Computed values

formula; space group; system; measured; theory; remark; result
WSSe; P-6m2; -1% biaxial strain in the (0001) plane; -; rev-vdW-DF2; -; electron effective mass 0.47 m_e
USb2; P4/nmm; -; formation enthalpy -176 kJ/mol (at 298 K, from a table of recommended values); OFR2; "not the ground state; doubtful: it includes the strain energy of another functional's geometry"; formation energy -0.32 eV/atom
beta-tridymite SiO2; -; +1.5% [11-20]/[0001] shear strain; unstrained SiO2 (α-quartz, P3121): band gap 8.9 eV; HSE; -; calculated band gap 7.18 eV
Y2NiO4; Cmce; -; -; PBE+U; -; formation energy -3.08 eV/atom
ZnAc2O4; I4/mmm; +1% biaxial strain in the (001) plane; -; AK13; -; calculated smallest direct gap 4.287 eV
PtCo3Al4; P4/mmm; -0.75% uniaxial strain along [110]; -; GGA-PBEsol; -; "reflectance at 589 nm 48.02 %; refractive index at 589 nm 2.569; extinction coefficient at 589 nm 2.652; refractive index at 193 nm 2.163; extinction coefficient at 193 nm 2.330"
K3Tl2AuO2Te; P-4m2; -; -; HSE; -; calculated smallest direct gap 1.454 eV
PtCu6Ge; P-6m2; -; -; r²SCAN; -; density of states within about 0.2 eV of the Fermi level 0.286 states/eV per atom